According to SevenNet-l3i5 (machine-learned potential), ordered AgGa0.5Al0.5O2 [P-3m1, trigonal] has a bulk modulus of 145 GPa.

According to SevenNet-l3i5 (machine-learned potential), PbAl2HfO6 [P-3m1, trigonal] has a bulk modulus of 147 GPa.

At the SevenNet-l3i5 (machine-learned potential) level, V6FeAu [Pm-3, cubic] shows a bulk modulus of 176 GPa.

In experiments on Se (P3121), the bulk modulus is 14.9 GPa (single crystal, high-pressure single-crystal X-ray diffraction). At the PBE+D3(BJ) level, Se (selenium) [P3121, trigonal] shows a bulk modulus of 28 GPa.

Measurements on unstrained CdS (hexagonal, P63mc) find a bulk modulus of 59 GPa (293 K, polycrystal average from single-crystal data). At the DFT-PBE level, CdS (cadmium sulfide) [F-43m, cubic] (lattice fixed to that of CdSe) shows a bulk modulus of 27 GPa.

According to DFT-PBEsol, InAlO3 [R32, rhombohedral] has a bulk modulus of 194 GPa.

According to PET-OMat-S (machine-learned potential), GaB5N5P [P3m1] has a bulk modulus of 255 GPa.

According to DFT-PBEsol, ordered W0.25Mo0.75N [P-3m1, trigonal] has a bulk modulus of 390 GPa.

At the DFT-PBE level, Pd2AuAg [C2/m] shows a bulk modulus of 141 GPa.

According to MACE-MPA-0 (machine-learned potential), TaRh2CuAl8 [Cmmm, orthorhombic] has a bulk modulus of 116 GPa.

As measured, Rb (Im-3m) has a bulk modulus of 2.5 GPa (bcc). At the rev-vdW-DF2 level, Rb (rubidium) [Im-3m, cubic] shows a bulk modulus of 5 GPa.

According to PET-OMAD-S (machine-learned potential), Pt2NCl [P-4m2, tetragonal] has a bulk modulus of 139 GPa.

As measured, WS2 (P63/mmc) has a bulk modulus of 61 GPa. At the DFT (LDA) level, 2H-tungsten disulfide shows a bulk modulus of 68 GPa.

At the EAM (force field) level, CoAg2Cu [Pmm2, orthorhombic] shows a bulk modulus of 127 GPa.

According to SevenNet-0 (machine-learned potential), ordered TaGa0.5Al0.5 [Pmmm, orthorhombic] (remark: doubtful: it relaxed to a cell whose proportions differ from the given one's by over 8%) has a bulk modulus of 157 GPa.

Experimentally, HfC (rock salt, Fm-3m) has a bulk modulus of 243 GPa (single crystal, from measured single-crystal elastic constants). According to DFT-PBEsol, zinc-blende hafnium carbide has a bulk modulus of 167 GPa.

According to MACE-MPA-0 (machine-learned potential), Cs2AgScF6 [Fm-3m, cubic] has a bulk modulus of 31 GPa.

According to DFT-PBE, Pb2ZrSnO6 [P4/mmm, tetragonal] has a bulk modulus of 152 GPa.

According to PET-MAD-S 1.6 (machine-learned potential), TaWMo2As4 [Pmm2, orthorhombic] has a bulk modulus of 179 GPa.

According to SevenNet-l3i5 (machine-learned potential), CrMnBi2 [Pnnm, orthorhombic] has a bulk modulus of 48 GPa.

At the PBEsol+D3 level, Nowotny–Juza lithium zinc phosphide shows a bulk modulus of 71 GPa.

At the MACE-MPA-0 (machine-learned potential) level, ordered PbSe0.75S0.25 [Pm-3m, cubic] shows a bulk modulus of 45 GPa.

At the DFT-PBE level, MgLi [Pm-3m, cubic] (lattice fixed to that of MgAg) shows a bulk modulus of 35 GPa.

At the MACE-MPA-0 (machine-learned potential) level, PdSi (palladium monosilicide) [P213, cubic] shows a bulk modulus of 116 GPa.

At the DFT-r2SCAN level, ordered Si0.5Ge0.5 [Pmma, orthorhombic] shows a bulk modulus of 85 GPa.

At the DFT-PBEsol level, BaCd2Sb2 [P-3m1, trigonal] shows a bulk modulus of 43 GPa.

According to PET-MAD-S 1.6 (machine-learned potential), MgHgSeTe [P3m1] has a bulk modulus of 40 GPa.

According to GFN1-xTB (tight binding), Ga4AlAs5 [R3m] has a bulk modulus of 57 GPa.

As measured, InP (F-43m) has a bulk modulus of 72.9 GPa. According to Vashishta (force field), wurtzite indium phosphide [P63mc, hexagonal] has a bulk modulus of 68 GPa.

At the DFT-PBE level, GaAlN2 [R3m] shows a bulk modulus of 182 GPa.

At the SevenNet-l3i5 (machine-learned potential) level, Pt2Co3Ni3 [P4mm] shows a bulk modulus of 240 GPa.

Experiment gives GaAs (zincblende, F-43m) a bulk modulus of 74.8 GPa. According to PET-MAD-S 1.6 (machine-learned potential), rock-salt gallium arsenide has a bulk modulus of 82 GPa.